Simulation summary

Task: estimate the DFT (r2SCAN) result for post-perovskite MgGeO3 (Cmcm) (ε_biax = -2% in the (010) plane).
Answer: longest distance from Ge to its first shell of neighbours 1.896 Å and strain normal to the (010) plane 0.864 %

Task: estimate the r2SCAN+D3(BJ) result for H2SO4 (C2/c) (P = 3 GPa) (remark: doubtful).
Answer: lattice constant a 8.037 Å, lattice constant c 8.266 Å and change in volume -11.61 %
In the lab, H2SO4 (C2/c) shows a = 8.181, b = 4.696, c = 8.563 Å (113 K, diffraction, on the paper's own axes).

Task: estimate the DFT-PBEsol result for ZrTa2VSi2 (Cm).
Answer: transverse speed of sound in a polycrystal 3.437 km/s and elastic Debye temperature 452.4 K

Task: estimate the mBEEF result for LuTaN2 (P63/mmc).
Answer: volume 11 Å³/atom

Task: estimate the HSE06+D3 result for S (P3221) (remark: without LO-TO splitting).
Answer: highest zone-center phonon 524 cm-1
When S (orthorhombic (rhombic), Fddd) is measured, the highest zone-centre phonon is 477 cm⁻¹ (100 K, Raman-active Ag internal mode, Raman scattering).

Q: What does DFT-PBEsol give for PbBiVO5 (P-1) (at 5 GPa)?
A: The computed smallest direct gap is 2.672 eV.

Q: What does DFT (r2SCAN) give for ordered Mg0.5Cd0.5Te (P-4m2) (ε_biax = +2.4% in the (001) plane)?
A: The energy relative to the unstrained cell is 4.436 meV/atom and the mean in-plane stress, positive in tension is 0.868 GPa.

Q: What does DFT (LDA) give for La2AsSe (P4/mmm)?
A: The formation energy is -1.8 eV/atom.

Task: estimate the HSEsol result for Cu2MgSnS4 (I-4).
Answer: computed smallest direct gap 1.436 eV
Experiment gives Cu2MgSnS4 (I-4) a band gap of 1.55 eV (film, optical absorption).

Q: What does PET-OMat-S (machine-learned potential) give for A15 V3Pb?
A: The volume is 16 Å³/atom.
Measurements on it find a volume of 15.04 Å³/atom (diffraction).

Task: estimate the DFT (r2SCAN) result for ordered Mg0.5Cd0.5S0.5Se0.5 (R3m) (ε_biax = -2.25% in the (0001) plane).
Answer: energy relative to the unstrained cell 8.332 meV/atom and mean in-plane stress, positive in tension -2.242 GPa

Task: estimate the TPSS result for AgHg2InSeS3 (Cm) (remark: doubtful: it includes the strain energy of another functional's geometry).
Answer: energy of mixing from AgHg2InS4 and AgHg2InSe4 in the Cm structure 2.099 meV/atom

Q: What does DFT (r2SCAN) give for Zr3NbGa2C2 (P3m1) (on the lattice of Zr3NbAl2C2)?
A: The density of states within about 0.2 eV of the Fermi level is 0.343 states/eV per atom.

Task: estimate the DFT (LDA) result for zinc-blende Si0.5Ge0.5 (ε_biax = +2.4% in the (110) plane).
Answer: computed smallest direct gap 0.827 eV

Task: estimate the DFT (LDA) result for In3GaN3Sb (Pmm2).
Answer: density of states within about 0.2 eV of the Fermi level 0.142 states/eV per atom

Task: estimate the PET-MAD-S 1.6 (machine-learned potential) result for CsAgSe (P63/mmc).
Answer: lowest optical phonon at the zone centre (negative if imaginary) 40.08 cm⁻¹

Q: What does r2SCAN+D3(BJ) give for Sr3SSe2 (P-3m1) (at 2 GPa)?
A: The lowest optical phonon at the zone centre (negative if imaginary) is 88.40 cm⁻¹, the mean electronic relative permittivity is 4.674, the long-wavelength refractive index (mean over directions) is 2.162 and the birefringence (extraordinary less ordinary index) is -0.002.

Q: What does rVV10 give for alpha-GeSe (Pnma) (under uniaxial strain of +1% in the [010] direction) (remark: without LO-TO splitting)?
A: The highest zone-center phonon is 208 cm-1.
Measurements on unstrained GeSe (gamma, hexagonal layered, P63mc) find a highest zone-centre phonon of 269 cm⁻¹ (Raman spectroscopy).

Q: What does r2SCAN+rVV10 give for ordered WSnS0.5Se3.5 (P3m1)?
A: The volume is 23 Å³/atom.

Q: What does r2SCAN+SOC give for VSe (P6_3/mmc) (under uniaxial strain of -2% in the [0001] direction) (remark: not the ground state)?
A: The density of states within about 0.2 eV of the Fermi level is 0.164 states/eV per atom, the largest spin moment on one atom is 2.639 μB and the largest orbital moment on one atom, in size is 0.019 μB.

Q: What does DFT (LDA) give for AlAs (ε_biax = +0.75% in the (001) plane)?
A: The energy relative to the unstrained cell is 0.867 meV/atom and the mean in-plane stress, positive in tension is 0.820 GPa.

Q: What does DFT (r2SCAN) give for CuAl (Pm-3m)?
A: The volume is 13 Å³/atom.
Measurements on CuAl (C2/m) find a volume of 14.03 Å³/atom (diffraction).

Task: estimate the HISS result for Si6GeCSn4 (C2).
Answer: volume 22 Å³/atom

Q: What does DFT (LDA) give for ordered Mg0.5Cd0.5GeAs2 (I-4)?
A: The computed band gap is 0.3 eV.

Q: What does PET-OMAD-S+D3(BJ) (machine-learned potential) give for N (C2/c) (under uniaxial strain of +2% in the [001] direction)?
A: The energy relative to the unstrained cell is 0.204 meV/atom and the uniaxial stress, positive in tension is 0.089 GPa.

Q: What does SevenNet-l3i5+D3(BJ) (machine-learned potential) give for LiSr2AsO (P4/mmm)?
A: The formation energy is -1.7 eV/atom.

Q: What does SevenNet-0 (machine-learned potential) give for Sc2ZnGeO6 (R3)?
A: The formation energy is -2.6 eV/atom.

Q: What does DFT (r2SCAN) give for ordered SrSe0.8Te0.2 (Immm) (+3.6% axial strain along [001] at fixed cross-section)?
A: The lowest optical phonon at the zone centre (negative if imaginary) is 58.26 cm⁻¹, the mean electronic relative permittivity is 4.771 and the long-wavelength refractive index (mean over directions) is 2.184.

Q: What does LAK give for Ba3AlO (Pm-3m)?
A: The density of states within about 0.2 eV of the Fermi level is 0.996 states/eV per atom.

Q: What does hybrid DFT (HSE06) give for Mg3BiClI2 (Pm)?
A: The volume is 38 Å³/atom.

Task: estimate the hybrid DFT (HSE06) result for BaIn2 (Imma) (ε_biax = +0.75% in the (001) plane) (remark: without LO-TO splitting).
Answer: highest zone-center phonon 139 cm-1

Task: estimate the WC result for Zn3SeTe2 (P6_3mc).
Answer: electron effective mass 0.09 m_e